## Cd3S2Te (space group Cm), +4.5% biaxial strain in the (001) plane
HSE06 hybrid DFT results
cell length a: 7.817 Å
cell parameter along the b axis: 13.55 Å
c: 7.296 Å
calculated density: 4.864 g/cm^3
⟨d_NN⟩: 2.627 Å
shortest S–X distance (X in the first shell): 2.558 Å

## rock salt SSr
AM05 results
atomic volume: 27.0 A^3/atom
observed: volume 27.26 Å³/atom (diffraction)

## MnRu₅Si₄ (space group P4/mmm)
r²SCAN+SOC results
remark: not the ground state
density of electronic states g(E) within roughly 0.2 eV on either side of the Fermi level: 0.330 states/eV per atom
max. atomic spin moment m_s: 3.730 μ_B
largest magnitude of the atomic orbital moment μ_L: 0.012 μ_B

## B₂N₃Sc (space group P6₃/m)
vdW-DF3-opt2 results
electron effective mass m*: 0.42 m₀

## Sc2O3 (space group C2/m), +1.2% shear strain between [001] and [010]
SOGGA11 results
direction-averaged hole mass m_h (harmonic mean): 2.715 m₀

## AuCs₅O₂Te (space group P4/mmm), -1.5% uniaxial strain along [001]
HSE06 hybrid DFT results
avg. transverse strain ε_T: 0.489 %

## AuCaHg₃ (space group I4mm)
HSE06 hybrid DFT results
ΔE_f: -0.34 eV per atom

## Se₂Ti (space group P6₃/mmc)
RPA@r²SCAN results
relative energy (octahedral 1T polymorph taken as zero): 128.3 meV atom⁻¹

## ordered Mg₀.₆Hg₀.₂Zn₀.₂Te (space group R3m)
PET-MAD-S 1.6 (machine-learned potential) results
remark: without LO-TO splitting
highest Γ-point phonon frequency: 293 cm-1

## Mn2CoS2O4 (space group Cm), -0.8% uniaxial strain along [010]
PBEsol+DMFT results
largest persistent d-electron local moment in the paramagnet: 3.032 μ_B
maximum short-time (τ = 0) d-shell moment: 3.247 μ_B

## Cu2TiSe2Te (space group Imm2)
PET-MAD-S 1.6 (machine-learned potential) results
ΔE_f: -0.55 eV per atom

## tetragonal O₃SnSr (space group I4/mcm), at 1.5 GPa
DFT (PBEsol) results
atomic volume: 13.1 A^3/atom
observed: O3SnSr (Pnma) at ambient pressure: volume 13.07 Å³/atom (diffraction)